formula, symmetry, case, observed, method, V/N [Å3/atom]
Sn₂AsS, R3̄m, under uniaxial strain of -2.4% in the [112̄0] direction, -, HISS, 23.4
NaAlS₂, P4̄m2, -, -, HSE06, 22.8
CsTlCuAgBr₃Cl, P1, -, -, r2SCAN, 34.7
CdAs₂O₆, P3̄1m, -, "volume = 10.91 Å³/atom (293 K, diffraction)", LDA, 10.7
CsVCl₆, R3̄, -, -, PBEsol, 26.7
Zr₂Rh₆B, Fm3̄m, -, -, PBEsol, 14.1
ordered In₀.₇₅Al₀.₂₅As, Pmm2, -, -, PET-OMat-S (machine-learned potential), 27.9
Pb₆SSe₅, C2/m, -1% (100) biaxial strain, -, PET-OMat-S (machine-learned potential), 29.3
Ta3In, P4/mmm, -, -, rev-vdW-DF2, 18.8
La₂CdAl₇, P4mm, -, -, HSE06, 21.6
BaB₂SiSe₆, P1, -, -, r2SCAN, 22.8
KN₃, R3̄m, -, KN3 (I4/mcm): volume = 16.62 Å³/atom (diffraction), PBEsol+D3(BJ), 19.2
YScInN₃, P3m1, -, -, r2SCAN, 12.9
ordered W₀.₅Mo₀.₅Ge₂, C2/m, -, -, HSE06, 14.9
ZnAlGaO4, Imma, -, -, SCAN+rVV10, 9.8
ordered Mg₀.₂₅Cd₀.₇₅O, Cmmm, -, -, PBEsol, 12.1